* monoclinic HfTa5C6 [#12]: PBEsol density of states within about 0.4 eV of the Fermi level 0.278 states/eV per atom
* orthorhombic ordered Hf2TiSi1.5Ge0.5 [#38]: r2SCAN density 9.276 g/cm³, mean distance to the nearest neighbour 2.586 Å, lattice constant a 3.714 Å, lattice constant b 9.641 Å, lattice constant c 9.665 Å, mean distance from Si to its 9 nearest neighbours 2.696 Å
* NpAl4 [Imma]: PBEsol+SOC (remark: not the ground state) density of states within about 0.4 eV of the Fermi level 1.255 states/eV per atom, largest spin moment on one atom 3.157 μB, largest orbital moment on one atom, in size 3.037 μB
* Rb2NiF4 [I4/mmm]: HSE06 (remark: doubtful) theoretical widest gap near the Fermi level 6.260 eV
* chalcopyrite AgInSe2, Be substituting for Ag, 1 in 8: HSE06 theoretical widest gap near the Fermi level 0.875 eV, theoretical gap between filled and empty levels 0.000 eV; vs observed: undoped AgInSe2 (chalcopyrite, I-42d): band gap 1.23 eV (200 K, optical absorption)
* CaCuIn [P-62m], (10-10) surface, 6.4 Å film: HSE06 theoretical band gap 0.00 eV
* monoclinic ordered CoPTe0.75Se0.25 [#7]: SevenNet-0 (machine-learned potential) energy of formation -0.38 eV/atom
* monoclinic NaNiO2 [#14], (010) face, 7.5 Å thick film: r2SCAN surface energy 1.21 J/m2
* tetragonal CaYSe2F [#129], (100) face, 5.9 Å thick film: HSE06 (remark: doubtful: it includes the strain energy of another functional's geometry) surface energy 0.83 J/m2
* monoclinic ordered Ba0.5Ca0.5AgZn [#12], Mg incorporated on the Ca sublattice (Mg_Ca), 1 in every 4 substituted: r²SCAN+SOC density of states within about 0.4 eV of the Fermi level 0.564 states/eV per atom
* hexagonal Ti5In3 [#193], Pb incorporated on the In sublattice (Pb_In), 1 in every 12 substituted: r²SCAN+SOC (remark: doubtful: it includes the strain energy of another functional's geometry) substitution energy -0.15 eV
* Cs2AgAuCl4F2 [Fmmm]: r2SCAN (remark: doubtful: two programs disagree under PBEsol) hole mass (harmonic mean over directions) 0.561 m_e